crystal; space group; case; theory; remark; result; experiment
ordered KTa₀.₅Nb₀.₅O₃; Fm3̄m, No. 225; Ru-for-Ta substitution, 1-in-4 replacement; PBE+U; -; "total spin magnetic moment of the cell 3 Bohr magnetons; max. atomic spin moment m_s 1.673 Bohr magnetons"; -
dicalcium cuprate; Immm, No. 71; (001) surface, 18.1-Å-thick slab; r2SCAN+D3(BJ); -; electron work function 2.66 eV; -
shcherbinaite (vanadium pentoxide); -; free-standing 2D crystal, 2L; optB88-vdW; -; ionization potential (IP) 8.92 eV; -
Ga2AlAs3; Imm2; (010) surface, 18.1 Å film; PBEsol; -; calculated E_g 0.80 eV; -
ordered Hf₀.₅Ti₀.₅O₂; P2/c, No. 13; -; PBEsol; doubtful: it includes the strain energy of another functional's geometry; ΔE_f -3.29 eV/atom; HfTiO4 (orthorhombic alpha-PbO2 type, disordered, Pbcn): formation enthalpy = -2034 kJ/mol, or -3.513 eV/atom (powder, 298 K, oxide-melt solution calorimetry with tabulated oxide enthalpies)
silica; R32, No. 155; (101̄0) surface, 4.6-Å-thick slab; WC; -; ionization potential (IP) 6.90 eV; SiO2 (amorphous): ionisation energy = 9.4 eV
TiVCo2Si2; P21/m; -; WC; -; D(E) averaged from about 0.4 eV below to about 0.4 eV above E_F 0.791 states/eV per atom; -
tetragonal titanium hydride; -; (101) surface, 10.2-Å-thick slab; LDA; -; electron work function 4.52 eV; -
Mo4 Nb3; C2/m, No. 12; -; r2SCAN+rVV10; -; D(E) averaged from about 0.2 eV below to about 0.2 eV above E_F 0.500 states/eV per atom; -
Sn3Ge5; Amm2; neutral Ge vacancy (site 3 of 4), 32-atom cell, Ge-rich; PBEsol; doubtful: it includes the strain energy of another functional's geometry; formation enthalpy 1.85 eV; -
Au1 Co1 Ge1 Si1; Pmn2₁, No. 31; (100) surface, 7.1-Å-thick slab; PBE; doubtful: it includes the strain energy of another functional's geometry; surface formation energy 1.01 J m-2; -
Ti2SiGe; Pm; neutral Si vacancy (site 4 of 4), 32-atom cell; PBEsol; -; "average nearest-neighbor outward relaxation at the defect site -0.029 Å; largest displacement of a host atom 0.141 Å"; -
Ta2 W1; Fmmm, No. 69; (010) surface, 6.9-Å-thick slab; PBEsol; -; D(E) averaged from about 0.2 eV below to about 0.2 eV above E_F 1.060 states/eV per atom; -
C1 Ge2 Si2 Sn1; P1, No. 1; Bi-for-Sn substitution (next to 2 C and 2 Ge), 1-in-6 replacement; PBEsol; -; substitution energy 0.16 eV; -
ordered Mg₀.₄Zn₀.₆O; C2/m, No. 12; (100) surface, 10.2-Å-thick slab; PBE; -; surface formation energy 0.95 J m-2; -
Heusler VMn2Al; Fm-3m; -; SevenNet-0 (machine-learned potential); -; ΔE_f -0.32 eV/atom; -
ordered Ta₀.₅Nb₀.₅Te₄; P422, No. 89; (100) surface, 13.0-Å-thick slab; PET-MAD-S 1.6 (machine-learned potential); -; surface formation energy 0.06 J m-2; -
GeSi4C5; R3m; Sb substituting for Si (site 2 of 4), 1 in 16; PBE; -; "lattice parameter a 3.152 Å; lattice parameter c 38.64 Å; average nearest-neighbor distance at the 4-coordinate dopant site 2.086 Å; volumetric strain based on volume per atom 2.320 %"; -
rutile-type calcium bromide; P4₂/mnm, No. 136; (001) surface, 6.6-Å-thick slab; r2SCAN; -; "mean NN distance 2.799 Å; film thickness (nucleus to nucleus) 4.399 Å; minimum nearest-neighbour distance 2.791 Å"; -
B2 Fe1 Ti1; Pmn2₁, No. 31; -; PET-OMat-S (machine-learned potential); not the ground state; lowest zone-center optical phonon frequency (negative if imaginary) 230.1 cm⁻¹; -
rutile vanadium dioxide; P4₂/mnm, No. 136; neutral missing vanadium atom, simulation box of 24 atoms; PBEsol; -; "D(E) averaged from about 0.4 eV below to about 0.4 eV above E_F 0.329 states/eV per atom; spin polarisation in the vicinity of the Fermi level 51.93 %; total spin magnetic moment of the cell 2.92 Bohr magnetons; max. atomic spin moment m_s 0.809 Bohr magnetons"; -
ordered Ge₀.₅SiSn₀.₅C; P3m1, No. 156; P-for-C substitution (next to 4 Si), 1-in-8 replacement; r2SCAN; -; substitution energy -1.05 eV; -
Ga1 In2 P3; I4̄m2, No. 119; (100) surface, 4.0-Å-thick slab; PBE; -; ionization potential (IP) 5.26 eV; -
Br1 Cd1 In1 S2; C2/m, No. 12; -; PBE; -; cell volume per atom 25.3 Å3/atom; -